crystal	symmetry	case	experiment	theory	V/N [A^3/atom]
BiO2	P42/mnm	external pressure of 2 GPa	BiO2 (P21/m) at ambient pressure: volume 23.80 Å³/atom (298 K, diffraction)	LAK	16